Simulation summary

At the DSH level, Ba2SrZr3O9 (P3m1) (in the Ba2SrTi3O9 lattice) shows a calculated Eg of 6.31 eV. At the HSE06 level, B2 TiRu (Pm-3m) (-1.5% axial strain in the [111] direction) shows a calculated Eg of 0.00 eV. As measured, unstrained TiRu (B2, Pm-3m) has a band gap of 0 eV (a metal, no gap). At the DD-r²SCANH level, ZnO (I4cm) (-1.5% biaxial strain in the (110) plane) shows a calculated Eg of 3.32 eV. As measured, unstrained ZnO (P63mc) has a band gap of 3.44 eV (0 K, direct). At the HSE06 level, GaAl5As6 (P3m1) shows a calculated Eg of 2.04 eV. At the HSE06 level, Al7PAs4Sb2 (R3m) shows a calculated Eg of 1.19 eV. At the HSE06 level, Ag2ZnPbS4 (I-4) (biaxially strained by -1.5% in the (001) plane, cell otherwise fixed) shows a calculated Eg of 0.83 eV. According to B1WC, ZnBeSi2As4 (I-4) has a calculated Eg of 1.82 eV. At the RS-DDH level, ScIn2AlN4 (Cmmm) (6 GPa) shows a calculated Eg of 2.22 eV. At the LDA level, Cs2Na2HgSb2 (R-3m) shows a calculated Eg of 0.83 eV. At the HSEsol level, ZnIn2Te4 (R3m) shows a calculated Eg of 0.60 eV. Experiment gives ZnIn2Te4 (I-4) a band gap of 1.4 eV (roughly, a direct gap, at an unstated temperature, by optical absorption). According to HSEsol+SOC, RuCuGa2 (P4/mmm) (in the RuIrGa2 lattice) has a calculated Eg of 0.00 eV. According to HSE06, BaAgGaSn2 (I-4m2) has a calculated Eg of 0.00 eV. At the HSE06 level, CuMo5 (Cmmm) (on the lattice of TiMo5) shows a calculated Eg of 0.00 eV. According to HISS, Nb3Ge5As (C2) has a calculated Eg of 0.00 eV. According to M06-SX, SiSn (P-6m2) (biaxially strained by +2% in the (0001) plane, cell otherwise fixed) has a calculated Eg of 0.40 eV. According to DD-RSH-CAM, Rb2ZnGeSe4 (I-42m) (-2% biaxial strain in the (100) plane) has a calculated Eg of 3.34 eV. At the HISS level, LiCoNiGe (F-43m) shows a calculated Eg of 0.00 eV. At the HSE06 level, Al2PAs (P-4m2) (-1.2% axial strain in the [001] direction) shows a calculated Eg of 1.93 eV. According to N12, CaZnSi (C2/m) (in the CaZnAl lattice) has a calculated Eg of 0.00 eV. At the HSE06 level, NbMnRuIr (F-43m) (biaxially strained by +1% in the (111) plane, cell otherwise fixed) shows a calculated Eg of 0.00 eV. According to HSE06, Y2Cu3Zn (R-3m) has a calculated Eg of 0.00 eV. At the HSE06 level, SrLa2PbO6 (R-3) (in the SrLa2SnO6 lattice) shows a calculated Eg of 4.39 eV. At the PBEsol level, GaAlPSb (Pmm2) (+2% biaxial strain parallel to (010)) shows a calculated Eg of 0.00 eV. According to HSE06, LiZrRhPb (F-43m) (in the LiZrRhSn lattice) has a calculated Eg of 1.71 eV.